Calculated properties

At the DFT (r2SCAN) level, PrDyO2(OH)2 [Pm, monoclinic] shows an effective mass of electrons along the crystallographic b axis of 0.47 m_0, an effective electron mass at 8° to the a direction of 0.58 m_0 and an electron effective mass at 8° from the normal to the ab plane of 0.59 m_0.
According to DFT (r2SCAN), KTlCrO4 [Cmcm, orthorhombic] has an E_above_hull of 31 meV per atom, a cohesive energy per atom of 4.36 eV atom⁻¹, a crystallographic density Dx of 4.63 g cm⁻³ and an E_form (SOC) of -1.789 eV atom⁻¹.
At the hybrid DFT (HSE06) level, Ag4CuCl8 [C2/m, monoclinic] shows a largest sphere-integrated Cu moment magnitude of 0.62 μB, a largest sphere-integrated Ag moment magnitude of 0.35 μB and a largest sphere-integrated Cl moment magnitude of 0.24 μB.
At the DFT (r2SCAN) level, AgAu2Zn6 [C2/m, monoclinic] shows an imaginary part of the interband dielectric function at 3 eV of 9.3 and an imaginary part of the interband dielectric function at 5 eV of 4.0.
At the DFT (r2SCAN) level, SrZnCmRuO6 [Pc] shows a hole effective mass along the b axis of 6.2 m_0, a mh* (6° from c) of 9.0 m_0 and a m* of holes at 6° from the normal to (100) of 22 m_0.
At the DFT (r2SCAN) level, YPd4CuIn2 [R-3m, rhombohedral] shows an Y 4d projected DOS at the Fermi level (states/eV per Y atom) of 0.52, a Pd 4d projected DOS at the Fermi level (states/eV per Pd atom) of 0.23, a Cu 3d projected DOS at the Fermi level (states/eV per Cu atom) of 0.12, an In 5s projected DOS at the Fermi level (states/eV per In atom) of 0.071 and an In 5p projected DOS at the Fermi level (states/eV per In atom) of 0.49.
According to DFT (r2SCAN), Ca2ZnBiN [P4/mmm, tetragonal] has an absorption cross section per particle volume (C_abs/V) for a small sphere immersed in water, 400 to 700 nm of 9.5 μm²/μm³ and an absorption cross section per particle volume (C_abs/V) for a small sphere immersed in water, 700 to 1350 nm of 6.7 μm²/μm³.
At the DFT (r2SCAN) level, CaGeF6 [Fm-3m, cubic] shows a V/N of 16 Å³/atom.
According to r²SCAN+rVV10, Cs2HgI4 [P21/m] has a V/N of 47 Å³/atom. Measurements on Cs2HgI4 (P21) find a volume of 50.80 Å³/atom (diffraction).
According to DFT (r2SCAN), Zr4Au3In [P4/mmm, tetragonal] has a ⟨V_Bader⟩(Zr) of 15.7 Å^3, a ⟨V_Bader⟩(Au) of 25.2 Å^3 and a ⟨V_Bader⟩(In) of 23.1 Å^3.
At the r²SCAN+rVV10 level, CsCaHCl2 [P4/mmm, tetragonal] shows a mean Bader charge on cesium atoms of 0.85 e, a mean Bader charge on calcium atoms of 1.57 e, a mean Bader charge on hydrogen atoms of -0.75 e and a mean Bader charge on chlorine atoms of -0.84 e.
According to DFT (r2SCAN), YTiIr2 [Fm-3m] has a V/N of 17 Å³/atom.
According to r²SCAN+rVV10, Sr3ScHf2As6 [C2/m] has an unscreened plasma frequency of 2.62 eV, a √⟨v_F²⟩ of 5.32 ×10⁵ m/s, a figure of merit ρ0λ of 40.3 ×10⁻¹⁶ Ω m², a minimum plasma energy ħω_p of 2.00 eV, an ωp,max of 2.89 eV and a resistivity–mean free path product along the best axis of 33.1 ×10⁻¹⁶ Ω m².
According to DFT (r2SCAN), PbHfGeO5 [C2/c, monoclinic] has a Pb 6s orbital occupancy per atom of 1.9, an occupied Pb 6s band centre relative to the VBM of -5.30 eV, a Pb 6p orbital occupancy per atom of 0.8, an occupied Pb 6p band centre relative to the VBM of -3.24 eV, a Hf 5d orbital occupancy per atom of 1.7 and an occupied Hf 5d band centre relative to the VBM of -3.66 eV.
According to r²SCAN+rVV10, MoO2Cl2 [Pmm2] has a mh* (∥ a) of 0.76 m_0, a hole effective mass along the b axis of 2.2 m_0 and a hole effective mass along c of 20 m_0.
According to DFT (r2SCAN), Ti8C3As2N3 [P-3m1] has a ρλ product along the least favorable axis of 23.9 ×10⁻¹⁶ Ω m².
According to r²SCAN with spin–orbit coupling, CrZrVO6 [P42nm, tetragonal] has a m_orb(Cr) for M ∥ c of -0.028 μB, a m_orb(V) for M ∥ c of -0.005 μB, an orbital moment of Cr for a-axis magnetisation of -0.027 μB and an orbital moment of V for a-axis magnetisation of -0.005 μB.
According to DFT (r2SCAN), Li3Ga(BO3)2 [P-1, triclinic] has a me* of 0.64 m_0.
According to r²SCAN+rVV10, CsCd2NpBr8 [P-3, trigonal] has a site-projected magnetic moment of Np of 3.76 μB.
At the DFT (r2SCAN) level, CaLaPt2Ga2 [P-3m1, trigonal] shows a single-crystal elastic constant C11 of 150 GPa, a single-crystal elastic constant C12 of 106 GPa, a single-crystal elastic constant C13 of 60.6 GPa, a single-crystal elastic constant C33 of 58.5 GPa, a single-crystal elastic constant C44 of 24.6 GPa and a single-crystal elastic constant C14 of -5.8 GPa.
At the DFT (r2SCAN) level, LaSe2F [C2/m, monoclinic] shows a crystallographic density Dx of 5.72 g cm⁻³.
According to DFT (r2SCAN), YAgZn2 [Cmcm] has a nearest-neighbour Zn–Zn distance of 2.51 angstrom, a nearest-neighbour bond length d(Ag–Zn) of 2.73 angstrom and a nearest-neighbour bond length d(Y–Ag) of 2.99 angstrom.
According to r²SCAN+rVV10, Sn2(SO4)F2·H2O [P21/c, monoclinic] has a mean Bader charge on tin atoms of 1.59 e, a mean Bader charge on hydrogen atoms of 0.66 e, a mean Bader charge on sulfur atoms of 4.06 e, a mean Bader charge on oxygen atoms of -1.39 e and a mean Bader charge on fluorine atoms of -0.80 e.
At the DFT (r2SCAN) level, Mn3Pd7 [C2/m, monoclinic] shows a net spin moment of 0.0 Bohr magnetons per atom.
According to DFT (r2SCAN), CsPtTeO6 [P312, trigonal] has a mean atomic spin moment of platinum including its induced spin density of 1 μB.
According to DFT (r2SCAN), CaMgSi [Pnma, orthorhombic] has a ratio of bulk modulus to shear modulus of 1.21, a longitudinal sound velocity of 7.07 km/s, a S-wave velocity VS of 4.44 km/s, a Debye-averaged speed of sound of 4.89 km/s, a characteristic Debye temperature Θ of 513 K and a κL,min of 1.1 W/m·K.
At the r²SCAN+rVV10 level, FrLiS [P4/nmm, tetragonal] shows a B of 23.4 GPa.
According to DFT (r2SCAN), Sr3InN3 [P63/m, hexagonal] has a splitting of the top two valence bands of 0.01 eV.
According to r²SCAN+U, Nd2CoPtO6 [P21/c] has a ⟨V_Bader⟩(Nd) of 15.7 Å^3, a ⟨V_Bader⟩(Co) of 8.7 Å^3, a ⟨V_Bader⟩(Pt) of 12.2 Å^3 and a ⟨V_Bader⟩(O) of 11.8 Å^3.
At the DFT (r2SCAN) level, Y12Ni6Sb [Im-3, cubic] shows a nearest-neighbour Ni–Ni distance of 2.37 angstrom, a nearest-neighbour bond length d(Y–Ni) of 2.64 angstrom and a nearest-neighbour bond length d(Y–Sb) of 3.51 angstrom.
According to r²SCAN+rVV10, C16H32In2N4 [P-1, triclinic] has a me* of 5.50 m_0.
At the r²SCAN with spin–orbit coupling level, Co3Ni [Pm-3m, cubic] shows an orbital moment of Co for a-axis magnetisation of 0.070 μB and an orbital moment of Ni for a-axis magnetisation of 0.034 μB.